Computed values

crystal, space group, system, theory, remark, result, measured
rhombohedral As₆Ba₂Ca₃Sr, R32, -, SCAN, -, volume 30.5 Å³ per atom, -
monoclinic CNNb₃Ta, Cm, constrained to the TaMo₃CN lattice, DFT-LDA, -, DOS within ~0.2 eV of E_F 0.644 states/eV per atom, -
Mg2YAg3, P4/mmm, -, r²SCAN+SOC, -, calculated bandgap energy 0.00 eV, -
trigonal Al₂BaMgZn₂, P3̄m1, -, WC, -, enthalpy of formation -0.21 eV per atom, -
tetragonal Co₂GaLiSe₄, I4̄2m, -, r2SCAN meta-GGA, -, max. atomic spin moment m_s 2.344 Bohr magnetons, -
cubic AlHfIrRu, F4̄3m, -, HSE06 hybrid DFT, -, enthalpy of formation -1.24 eV per atom, -
Co2CrS4, P-42m, -, PBEsol+DMFT, -, largest local d moment surviving at long times in the paramagnet 0.785 Bohr magnetons; largest instantaneous d-electron local moment 1.960 Bohr magnetons; quasiparticle mass enhancement 1/Z 1.948, -
monoclinic Ag₂Al₃CuO₆, C2/m, -, DFT (PBEsol), -, transverse sound velocity v_t of the polycrystalline aggregate 3.436 km/s; elastic Debye temperature θ_D 521.7 K, -
tetragonal Ba₂O₆ScTa, P4/mmm, -, SOGGA, -, VRH shear modulus G 101.3 GPa; Hill-averaged Young's modulus 251.3 GPa; elastic tensor component C11 284.3 GPa; elastic tensor component C12 97.74 GPa; elastic tensor component C13 87.40 GPa, -
cubic AlF₆Ta, Fm3̄m, -, r²SCAN+SOC, -, reciprocal of the direction-averaged inverse hole effective mass 1.149 m0, -
trigonal AlIn₂N₂Sb, P3m1, -, HSE06 hybrid DFT, without LO-TO splitting, ω_max(Γ) 622 cm-1, -
tetragonal InV₂, I4/mmm, "(001) biaxial strain, ε_∥ = -3%, ε_⊥ = 0", DFT (PBEsol), -, DOS within ~0.2 eV of E_F 0.654 states/eV per atom; ⟨v_F⟩ 3.686 10⁵ m/s; strain energy per atom 34.62 meV/atom; mean in-plane stress σ_∥ (positive = tensile) -12.79 GPa, -
NiB, Pnma, -, DFT (PBEsol), -, volume 7.9 Å³ per atom, NiB (Cmcm): volume 8.02 Å³/atom (diffraction)
hexagonal Ni₅Ta, P6̄2m, -, r2SCAN meta-GGA, -, DOS within ~0.2 eV of E_F 0.762 states/eV per atom, -
monoclinic HgPbSTe, Cm, -, r2SCAN meta-GGA, without LO-TO splitting, ω_max(Γ) 309 cm-1, -
monoclinic Cd₅MgS₆, Cm, "(010) biaxial strain, ε_∥ = -3.6%, ε_⊥ = 0", WC, -, calculated bandgap energy 1.60 eV, -
triclinic Cs₂Hg₃S₈Ti₂, P1̄, -, DFT (PBEsol), -, elastic Debye temperature θ_D 142.7 K, -
rhombohedral Cs₂O₈PbS₂, R3̄m, -, HSE06 hybrid DFT, -, calculated smallest valence-to-conduction band gap at the same k-point 6.006 eV, -
rhombohedral ordered Mg₀.₂Cd₀.₈S₀.₄Te₀.₆, R3m, -, PET-MAD-S 1.6 (machine-learned potential), -, elastic tensor component C44 12.10 GPa; Hill-averaged Poisson ratio 0.354; longitudinal sound speed in the polycrystalline material 3.526 km/s; transverse sound velocity v_t of the polycrystalline aggregate 1.674 km/s; elastic Debye temperature θ_D 179.2 K, -
Cs2LiBiCl6, Fm-3m, -, HSE06@PBE, -, calculated smallest valence-to-conduction band gap at the same k-point 4.892 eV, -
rhombohedral Bi₂S₃Sb₂, R3̄m, -, HSE06+D3(BJ), -, frequency of the lowest Γ-point optical mode (negative values denote imaginary frequencies) 35.10 cm-1, -
InGa4As2Sb3, R3m, -, HSE06 hybrid DFT, -, enthalpy of formation -0.30 eV per atom, -
orthorhombic Au₂Ca₂CoNiP₄, C222, -, DFT (PBEsol), -, spin polarization around the Fermi energy -31.60 %, -
trigonal CF₂N₂Sr₂, P3̄m1, -, GLLB-SC, doubtful, reciprocal of the direction-averaged inverse hole effective mass 6.787 m0, -
triclinic ordered CsTaTe₀.₅S₀.₅Se₂, P1, -, r2SCAN meta-GGA, doubtful: the gap is so narrow that the bands may be crossed or inverted, calculated smallest valence-to-conduction band gap at the same k-point 0.143 eV, -
IrPdCuGa, F-43m, at 5 GPa, DFT (PBEsol), without LO-TO splitting, ω_max(Γ) 227 cm-1, -
hexagonal Al₄Ca₃Ga₂, P6̄2m, -, SCAN+rVV10, doubtful, DOS within ~0.2 eV of E_F 0.367 states/eV per atom, -
rhombohedral Ga₂O₆Zn₃, R3m, -, PET-OMat-S (machine-learned potential), -, K_0 150 GPa, -
Cd2HgZnS4, Amm2, -, r2SCAN meta-GGA, -, calculated bandgap energy 1.10 eV, -
cubic Co₂LiSi, Fm3̄m, -, WC, without LO-TO splitting, ω_max(Γ) 551 cm-1, -
Sr4MgAg, P4/mmm, on the lattice of Ca4MgAg, r²SCAN-L, -, DOS within ~0.2 eV of E_F 0.938 states/eV per atom, -
hexagonal VSe (vanadium(II) selenide), P6₃/mmc, +1% axial strain in the [0001] direction, MACE-MPA-0 (machine-learned potential), not the ground state; without LO-TO splitting, ω_max(Γ) 203 cm-1, -